Calculated properties

1. cubic AlInHg (F-43m): AM05 computed band gap 0.00 eV
2. orthorhombic Zr3N2O3 (Cmc2_1), biaxially strained by +2.25% in the (001) plane: PBEsol maximum distance from Zr to its first-shell neighbors 2.462 Å, relative change in the (001) interplanar spacing -1.607 %
3. orthorhombic GaB2Sb2P (Amm2): r2SCAN+rVV10 (remark: doubtful: a label or description may not fit the structure that was computed) mean distance between the Sb site and its first-shell neighbors 2.137 Å
4. tetragonal magnesium hafnate (MgHfO3) (P4mm): r2SCAN density 6.078 g/cm3, mean nearest-neighbour distance 2.008 Å, lattice constant a 3.954 Å, average distance from the Hf site to its 5 nearest neighbors 2.020 Å
5. trigonal ZnMnSrF6 (P-31c): PBE+U largest atomic spin magnetic moment 4.680 Bohr magnetons
6. ordered MoS0.5Se1.5, freestanding sheet: RPBE (remark: doubtful) ionization energy 5.15 eV
7. monoclinic WO3 (P21/c), +1.6% uniaxial strain along [001], other dimensions held: revTPSS (remark: doubtful: a control may not isolate what it is meant to, or may not be quite as described) average electron effective mass 0.33 m_e [observed: unstrained WO3 (P21/c): electron mass = 0.9 m_e (298 K, approximate value)]
8. cubic ordered InSb0.25As0.75 (P-43m), +1.12% [110]/[001] shear strain: PBEsol mean nearest-neighbour distance 2.670 Å, shortest In–neighbor distance in the first coordination shell 2.655 Å, maximum distance from In to its first-shell neighbors 2.776 Å
9. RuPtGeSi (P21), +1.5% biaxial strain in the (010) plane: PBE lattice constant a 4.938 Å, lattice constant b 4.750 Å, length of lattice vector c 4.965 Å, density 11.32 g/cm3, mean nearest-neighbour distance 2.528 Å, shortest Ge–neighbor distance in the first coordination shell 2.561 Å
10. tetragonal ordered Na0.5Li0.5Cl (P4/mmm): PET-MAD-S 1.6 (machine-learned potential) (remark: without LO-TO splitting) highest optical phonon frequency at Γ 246 cm⁻¹
11. monoclinic Zr2CN (C2/c): SCAN density of states within about 0.4 eV of the Fermi energy 0.225 states/eV per atom
12. ZnGeN2 (R3m): PBEsol elastic tensor component C44 70.18 GPa
13. stannite-type InZn2CuSe4: PBE formation energy from the elements -0.56 eV atom⁻¹
14. orthorhombic TiPbS3 (Amm2): LDA (remark: doubtful: the gap is so narrow that the bands may be crossed or inverted) computed band gap 0.02 eV
15. monoclinic Pb2FeTaSi2 (C2/m): PBEsol density 10.66 g/cm3, mean nearest-neighbour distance 2.659 Å, lattice constant a 8.888 Å, lattice constant b 3.540 Å, length of lattice vector c 7.338 Å, β angle of the conventional unit cell 107.3 °
16. tetragonal GeZr4O10 (I4/mmm): MACE-MPA-0 (machine-learned potential) (remark: without LO-TO splitting) highest optical phonon frequency at Γ 650 cm⁻¹
17. rhombohedral Al3Co3WTi (R-3m): PBEsol formation energy from the elements -0.20 eV atom⁻¹
18. cubic BiNaCs2Br6 (Fm-3m): r2SCAN volume per atom 37.6 Å³/atom
19. trigonal Zr2Mo3C3Sn2 (P3m1): rev-vdW-DF2 density of states within about 0.2 eV of the Fermi energy 0.668 states/eV per atom
20. trigonal Al5YN6 (P-3m1): WC (remark: doubtful: it includes the strain energy of another functional's geometry) formation energy from the elements -1.27 eV atom⁻¹
21. cubic barium hexaboride (BaB6) (Pm-3m): MS2 volume per atom 11.0 Å³/atom [observed: volume = 11.11 Å³/atom (diffraction)]
22. tetragonal ordered In0.5Ga0.5P (P-4m2), at the lattice parameters of InGaAs2: PET-OMAD-S (machine-learned potential) softest optical mode frequency at q = 0 (negative if unstable) 81.31 cm⁻¹
23. BaAl2HfO6 (Imm2): PBE formation energy from the elements -2.93 eV atom⁻¹
24. α-thallium: r2SCAN+D3(BJ) (remark: without LO-TO splitting) highest optical phonon frequency at Γ 90 cm⁻¹